{"formula": "CrBr3", "sg": "R-3", "xc": "HSE06", "largest spin moment on one atom [μB]": 3.111, "expt.": "ordered moment = 2.83 μB (rhombohedral BiI3 type, for Cr, polarized neutron diffraction)"}
{"formula": "EuO", "sg": "Fm-3m", "xc": "r2SCAN", "largest spin moment on one atom [μB]": 6.606, "expt.": "ordered moment = 6.9 μB (rock salt, for Eu)"}
{"formula": "Br₂H₈N₄Zn", "sg": "#12", "case": "Si_{N} center, substitution level 1/8", "xc": "LDA", "remark": "doubtful: differences from other cells or methods may come from unequal k-meshes, smearings or other settings", "largest spin moment on one atom [μB]": 0.552}
{"formula": "Al₃GaIn₂N₆", "sg": "#8", "case": "V_{N}⁰ center (next to 3 Al and 1 Ga), 36 atoms/cell", "xc": "r2SCAN", "largest spin moment on one atom [μB]": 0.057}
{"formula": "CeB₆ (cerium hexaboride)", "sg": "#221", "case": "(111)-oriented surface, 4.7 Å thick", "xc": "r2SCAN", "largest spin moment on one atom [μB]": 0.894}
{"formula": "CrLiSSe", "sg": "#160", "xc": "AM05", "largest spin moment on one atom [μB]": 2.798}
{"formula": "Fe2TeSO8F2", "sg": "C2", "xc": "r2SCAN", "largest spin moment on one atom [μB]": 3.922}
{"formula": "Bi₂MnSe₂Te₂", "sg": "#160", "case": "freestanding sheet, number of layers: 2", "xc": "vdW-DF", "largest spin moment on one atom [μB]": 4.485}
{"formula": "GdSb₂Y (112̄0)", "sg": "#166", "case": "4.4 Å thick", "xc": "r²SCAN+D3(BJ)", "largest spin moment on one atom [μB]": 7.082}
{"formula": "double perovskite strontium copper tellurate", "xc": "PBEsol", "largest spin moment on one atom [μB]": 0.590, "expt.": "ordered moment = 0.69 μB (for Cu, at 1.5 K, by neutron diffraction)"}
{"formula": "ClF₅Li₆", "sg": "#10", "case": "O_{F} center (site 2 of 3), substitution level 1/10", "xc": "PBE", "largest spin moment on one atom [μB]": 0.563}
{"formula": "Br₄CdFe", "case": "freestanding sheet", "xc": "WC", "largest spin moment on one atom [μB]": 3.512}